DFT results

Q: What does r²SCAN give for Ag2BaGeS4 [I222]?
A: The mass per unit volume is 4.80 g/cc and the atomisation energy per atom is 3.85 eV atom⁻¹.
In experiments on Ag2BaGeS4 (tetragonal, I-42m), the density is 4.93 g/cm³ (calculated from X-ray cell).

Task: estimate the GGA-PBE result for F6GaTb [Fm-3m].
Answer: formation energy from the elements -3.36 eV atom⁻¹

Task: estimate the r²SCAN result for CoNaO6Pb2 [P63/mcm].
Answer: mass per unit volume 6.52 g/cc, energy relative to the most stable decomposition products 34 meV per atom and atomisation energy per atom 4.05 eV atom⁻¹

Q: What does r²SCAN+rVV10 give for BiSn2Se2I3 [Cmc21]?
A: The computed band gap is 1.27 eV.

Task: estimate the r²SCAN result for F6Li3Lu [Cmc21].
Answer: formation energy from the elements -3.57 eV atom⁻¹

Q: What does DD-r²SCANH with spin-orbit coupling give for AuCsO2 [Im-3m]?
A: The computed band gap is 2.74 eV.

Task: estimate the r²SCAN+U result for Mn2Na3O5 [P-1].
Answer: energy relative to the most stable decomposition products 36 meV per atom

Task: estimate the r²SCAN result for K2HfO3 [P63/mcm].
Answer: V/N 16.1 Å³ per atom

Task: estimate the GGA-PBE result for N2Nd4S3 [C2/m].
Answer: formation energy from the elements -1.81 eV atom⁻¹

Q: What does r²SCAN+rVV10 give for potassium metathioborate [C2/m]?
A: The formation energy from the elements is -0.95 eV atom⁻¹.

Q: What does r²SCAN+rVV10 give for Br3NbTe [P-1]?
A: The formation energy from the elements is -0.84 eV atom⁻¹.

Q: What does r²SCAN give for B2KO6P [Cc]?
A: The V/N is 10.6 Å³ per atom.

Q: What does r²SCAN+U give for Fe2O3 [Cmc21]?
A: The V/N is 10.7 Å³ per atom.
When Fe2O3 (R-3c) is measured, the volume is 10.04 Å³/atom (diffraction).

Task: estimate the r²SCAN+rVV10 result for thallium hexachlorohafnate [Fm-3m].
Answer: formation energy from the elements -1.84 eV atom⁻¹

Task: estimate the HSE result for BaP2Zn2 [P-3m1].
Answer: computed min. direct gap 1.64 eV

Q: What does r²SCAN give for K2BaTe2 [P-3m1]?
A: The V/N is 44.0 Å³ per atom.